Calculated properties

| compound | space group | case | observed | functional | remark | result |
|---|---|---|---|---|---|---|
| Mo$_2$WTaN$_4$ | P$\bar{3}$m1 | external pressure of 3 GPa | - | r2SCAN | - | ρ(300 K) 16.7 micro-ohm cm |
| In$_2$Ga$_4$PSb$_5$ | P3m1 | (11$\bar{2}$0) plane strained biaxially by +2.4% | - | PBEsol | - | V/N 30.0 A^3/atom |
| 2H-zinc(II) sulfide | - | external pressure of 6 GPa | ZnS (2H, P63mc) at ambient pressure: band gap = 3.91 eV (2 K, gap at Gamma) | mBJ | - | calculated minimum vertical band gap 4.064 eV |
| VCa$_5$O$_6$ | C2/m | - | - | AM05 | not the ground state | largest local spin magnetic moment μ$_{spin}$ 2.421 μ_B |
| RhCo$_3$As$_4$ | Pm | - | - | r2SCAN | - | V/N 13.8 A^3/atom |
| YNiZn4 | R3m | - | - | WC | - | E$_{form}$ -0.27 eV/atom |
| Au | Fm-3m | - | electron–phonon coupling constant = 0.13 (femtosecond pump-probe reflectivity) | PBEsol | - | EPC constant λ 0.168; electron mean free path λ (300 K) 36.30 nm |
| caesium niobate | R3m | - | CsNbO3 (P21/c): volume = 18.67 Å³/atom (diffraction) | LDA | - | V/N 14.1 A^3/atom |
| RhMoNbTa | P4mm | - | - | HSE06 | - | lowest optical phonon frequency at Γ (imaginary shown as negative) 116.0 cm^-1 |
| BaVPO6 | P312 | - | - | PET-OMAD-S (machine-learned potential) | - | lowest optical phonon frequency at Γ (imaginary shown as negative) 45.00 cm^-1 |
| Ca4AsSbO | I4mm | - | - | PBEsol | - | E$_{form}$ -1.72 eV/atom |
| Ga$_6$AuLa | P4/mmm | (100) plane strained biaxially by +2% | - | PBEsol | - | density of electronic states g(E) within roughly 0.2 eV on either side of the Fermi level 0.264 states/eV per atom; strain-induced change in total energy 4.578 meV atom⁻¹; average in-plane normal stress (+ tensile, − compressive) 1.618 GPa |
| Rb2PoCl6 | I4/m | - | - | HSE06 | - | calculated band-gap energy 4.36 eV |
| BaS2O6 | R3 | - | - | rVV10 | - | c$_{13}$ -3.09 GPa; c$_{33}$ 10.60 GPa; c$_{44}$ 4.65 GPa; Poisson's ratio from the Hill-averaged bulk and shear moduli 0.236 |
| Ti2IrSi5 | C222 | on the lattice of Ti2IrAl5 | - | HSE06 | - | density of electronic states g(E) within roughly 0.2 eV on either side of the Fermi level 0.470 states/eV per atom |
| Zr$_3$Sb$_2$ | R$\bar{3}$m | - | Zr3Sb2 (phase not stated): band gap = 0 eV (a metal, no gap) | HSE06 | - | calculated band-gap energy 0.00 eV |
| SnSi3Ge4 | Pm | - | - | HSE06 | - | calculated band-gap energy 0.86 eV |
| BiSb$_3$O$_8$ | C2 | (001) plane strained biaxially by +3% | - | r2SCAN | - | ε(0) 22.3 |
| W2ZnO4 | Fd-3m | -2.25% biaxial strain in the (111) plane, other dimensions held | - | r2SCAN | - | density of electronic states g(E) within roughly 0.4 eV on either side of the Fermi level 0.355 states/eV per atom; average in-plane normal stress (+ tensile, − compressive) -12.47 GPa |
| InAlZn$_4$La$_6$ | I4/mmm | - | - | SevenNet-l3i5 (machine-learned potential) | - | lowest optical phonon frequency at Γ (imaginary shown as negative) 43.60 cm^-1 |
| CuCo5 | P-62m | - | - | r2SCAN | - | density of electronic states g(E) within roughly 0.2 eV on either side of the Fermi level 0.650 states/eV per atom; spin polarisation near the Fermi level -60.53 %; largest local spin magnetic moment μ$_{spin}$ 1.851 μ_B |
| trigonal silver dicyanamide | - | - | - | r²SCAN+D4 | without LO-TO splitting | ω$_{max}$(Γ) 2407 cm^-1 |
| CaSr$_3$Br$_8$ | I4/mmm | +3% strain along the [001] axis, no transverse cell relaxation | - | PET-MAD-S 1.6 (machine-learned potential) | without LO-TO splitting | ω$_{max}$(Γ) 161 cm^-1 |
| Al$_4$ZnSi | I4$_1$/amd | - | - | PBEsol | without LO-TO splitting | ω$_{max}$(Γ) 335 cm^-1 |